Calculated properties

- YNi<sub>2</sub>Si<sub>2</sub> (yttrium nickel silicide) in I4/mmm, No. 139: DFT (PBE) mean atomic volume 15.0 Å³ per atom [lab value: volume 14.97 Å³/atom (diffraction)]
- Mo (molybdenum), pressure: 8 GPa: PET-OMat-S (machine-learned potential) mean atomic volume 15.3 Å³ per atom [lab value: Mo (Im-3m) at ambient pressure: volume 15.57 Å³/atom (diffraction)]
- CsRbSnClI<sub>5</sub> in Imm2, No. 44: r2SCAN meta-GGA mean atomic volume 43.6 Å³ per atom
- TaTiN (tantalum titanium nitride) in P4/nmm, No. 129, -1% isotropic strain within the (100) plane: r2SCAN meta-GGA mean atomic volume 12.4 Å³ per atom
- monoclinic zirconium dioxide in P2<sub>1</sub>/c, No. 14, +2.4% uniaxial deformation along [100]: rigid-ion Morse (force field) mean atomic volume 12.0 Å³ per atom [lab value: unstrained ZrO2 (P21/c): volume 11.72 Å³/atom (diffraction)]
- Sr<sub>2</sub>HfTiO<sub>6</sub> (strontium hafnium titanium oxide) in P4/m, No. 83: DFT (PBEsol) mean atomic volume 12.7 Å³ per atom
- Sr2HfZrO6 in I4/m, -2% biaxial strain in the (110) plane: DFT (PBE) mean atomic volume 13.7 Å³ per atom
- Bi<sub>2</sub>CdS<sub>4</sub> (bismuth cadmium sulfide) in I-42d, No. 122: DFT (PBE) mean atomic volume 27.0 Å³ per atom
- Fe3Co2Ni7 in P-4m2: EAM (force field) mean atomic volume 11.1 Å³ per atom
- spinel Sn<sub>2</sub>SiN<sub>4</sub>: DFT (PBEsol) mean atomic volume 11.4 Å³ per atom
- MnTe (manganese telluride) in Cmc2<sub>1</sub>, No. 36, -0.75% uniaxial deformation along [010]: DFT (PBEsol) mean atomic volume 29.0 Å³ per atom [lab value: unstrained MnTe (P63/mmc): volume 25.25 Å³/atom (diffraction)]
- Fe<sub>6</sub>Co<sub>5</sub>Ni intermetallic in Cmmm, No. 65: DFT (PBE) mean atomic volume 11.5 Å³ per atom
- Cd in R-3m: r2SCAN meta-GGA mean atomic volume 21.7 Å³ per atom [lab value: Cd (P63/mmc): volume 21.59 Å³/atom (diffraction)]
- MgZn3O4 in P3m1, -1% biaxial strain in the (0001) plane: rigid-ion Morse (force field) mean atomic volume 11.7 Å³ per atom
- YMnCo in Imma, -1% biaxial strain in the (001) plane: MACE-MPA-0 (machine-learned potential) mean atomic volume 16.2 Å³ per atom
- Pb<sub>2</sub>ZrNbO<sub>6</sub> (lead zirconium niobium oxide) in P4/mmm, No. 123: SevenNet-0 (machine-learned potential) mean atomic volume 14.4 Å³ per atom
- CuGaAsBr in I2<sub>1</sub>2<sub>1</sub>2<sub>1</sub>, No. 24, -2.25% uniaxial deformation along [100]: PET-OMAD-S+D3(BJ) (machine-learned potential) mean atomic volume 22.1 Å³ per atom
- simple cubic silicon: PET-OMAD-S (machine-learned potential) mean atomic volume 15.8 Å³ per atom [lab value: Si (Fd-3m): volume 20.02 Å³/atom (diffraction)]
- KLaRu<sub>2</sub>O<sub>6</sub> (potassium lanthanum ruthenium oxide) in Amm2, No. 38: DFT (PBEsol) mean atomic volume 12.0 Å³ per atom
- B2 NiTi in Pm-3m, No. 221: DFT (PBEsol) mean atomic volume 13.1 Å³ per atom [lab value: NiTi (P21/m): volume 13.73 Å³/atom (diffraction)]
- A15 V<sub>3</sub>Ge in Pm-3n, No. 223: DFT-LDA mean atomic volume 12.7 Å³ per atom [lab value: volume 13.65 Å³/atom (diffraction)]
- SnS<sub>2</sub> (tin disulfide) in P6<sub>2</sub>22, No. 180: DFT (PBEsol) mean atomic volume 36.3 Å³ per atom
- TaMo<sub>3</sub>S<sub>6</sub>Se<sub>2</sub> in Pm, No. 6, +1% isotropic strain within the (001) plane: PBE+D3(BJ) mean atomic volume 18.6 Å³ per atom
- Y2Ti2O3S3 in P-4m2, at 7.5 GPa: MACE-MPA-0 (machine-learned potential) mean atomic volume 16.1 Å³ per atom
- Li<sub>2</sub>CaSi<sub>2</sub>O<sub>6</sub> in R-3, No. 148: DFT (PBE) mean atomic volume 13.5 Å³ per atom
- LiBSe<sub>2</sub> in Cm, No. 8, pressure: 15 GPa: AM05 mean atomic volume 14.5 Å³ per atom
- YInN2 in R-3m: DFT (PBEsol) mean atomic volume 13.4 Å³ per atom
- ZrNiAl intermetallic in P-62m, No. 189, -1% isotropic strain within the (11-20) plane: PET-MAD-S 1.6 (machine-learned potential) mean atomic volume 15.7 Å³ per atom
- TiSnSe<sub>4</sub> (titanium tin selenide) in I-4m2, No. 119: MACE-MPA-0 (machine-learned potential) mean atomic volume 29.1 Å³ per atom
- Mg<sub>6</sub>ZnO<sub>7</sub> (magnesium zinc oxide) in R-3m, No. 166, -1% uniaxial deformation along [11-20]: DFT (PBEsol) mean atomic volume 9.3 Å³ per atom
- pyrochlore ytterbium titanate, +3% isotropic strain within the (001) plane: DFT (PBEsol) mean atomic volume 11.6 Å³ per atom [lab value: unstrained Yb2Ti2O7 (Fd-3m): volume 11.68 Å³/atom (diffraction)]
- Pt<sub>4</sub>AgCuIn<sub>2</sub> intermetallic in P4/mmm, No. 123: DFT-LDA mean atomic volume 15.3 Å³ per atom